compound  symmetry  system  theory  remark  result  observed
monoclinic AgScBaSe3  P21/m, No. 11  -0.8% equibiaxial strain in (001)  SCAN0  -  calculated direct gap Eg,dir 2.488 eV  -
hexagonal YbCsS2  P63/mmc, No. 194  -  HSE  4f levels left out  calculated direct gap Eg,dir 3.884 eV; modulus of rigidity (Hill average) 28.27 GPa; aggregate Young's modulus Y (VRH) 70.50 GPa; c11 86.40 GPa; c12 27.15 GPa; c13 24.14 GPa  -
orthorhombic Sn3TiO8  Immm, No. 71  +2% biaxial (001) strain at constant perpendicular cell length  HSE  -  calculated direct gap Eg,dir 3.397 eV; hole effective mass (harmonic mean over directions) 1.581 m0; E(ε) − E(0) 15.90 meV atom⁻¹; average in-plane stress (tensile positive) 10.97 GPa  -
monoclinic C12H12O4  C2/m, No. 12  -  optB88-vdW  -  calculated direct gap Eg,dir 4.277 eV  -
wurtzstannite CZGeS  -  -  DFT-LDA  -  calculated direct gap Eg,dir 0.510 eV  smallest direct gap = 2.38 eV (300 K, electrolyte electroreflectance)
triclinic C16H8F6O6S2  P-1, No. 2  under an applied pressure of 6 GPa  HSE06+D3  -  calculated direct gap Eg,dir 2.305 eV  -
hexagonal triberyllium dinitride  -  +3% biaxial (0001) strain at constant perpendicular cell length  DD-r2SCANH  -  calculated direct gap Eg,dir 6.742 eV  Be3N2 (Ia-3): band gap = 3.8 eV (film, ellipsometry)
orthorhombic HgLi2GeS2Se2  Fmm2, No. 42  -  DFT-LDA  -  calculated direct gap Eg,dir 1.125 eV  -
W4S2Te3Se3  Pm  -  r2SCAN+rVV10  -  calculated direct gap Eg,dir 1.225 eV  -
orthorhombic calcium scandium oxide  Pnma, No. 62  shear strain of +1.8% between the [100] and [010] directions  MN12-SX  -  calculated direct gap Eg,dir 5.473 eV  -
Rb4TaNb3N8  P-4  on the lattice of K4TaNb3N8  GGA-PBEsol  -  calculated direct gap Eg,dir 2.326 eV  -
cubic thallium hexachlorostannate  Fm-3m, No. 225  -  HSE06@PBE  -  calculated direct gap Eg,dir 3.654 eV  -
AsS  C2/c  at 3 GPa  rMS-RPBEl  -  calculated direct gap Eg,dir 1.617 eV  -
triclinic GaB4As3PSb  P1, No. 1  -1% equibiaxial strain in (100)  HSE  -  calculated direct gap Eg,dir 2.245 eV  -
triclinic C7H7NO3S  P-1, No. 2  under an applied pressure of 6 GPa  HSE06+D3(BJ)  -  calculated direct gap Eg,dir 2.736 eV  -
rhombohedral SiCl3  R-3, No. 148  shear strain of +1.5% between the [1-100] and [11-20] directions  TASK  -  calculated direct gap Eg,dir 6.647 eV  -